DFT results

Q: What does RPBE give for KSi$_2$P$_3$ [C2/c, No. 15]?
A: The calculated VBM–CBM gap is 1.08 eV.

Q: What does hybrid DFT (HSE06) give for calcium aluminum silicon nitride [Cc, No. 9]?
A: The calculated VBM–CBM gap is 4.75 eV.
In experiments on CaAlSiN3 (alloy, Cmc21), the band gap is 5.0 eV.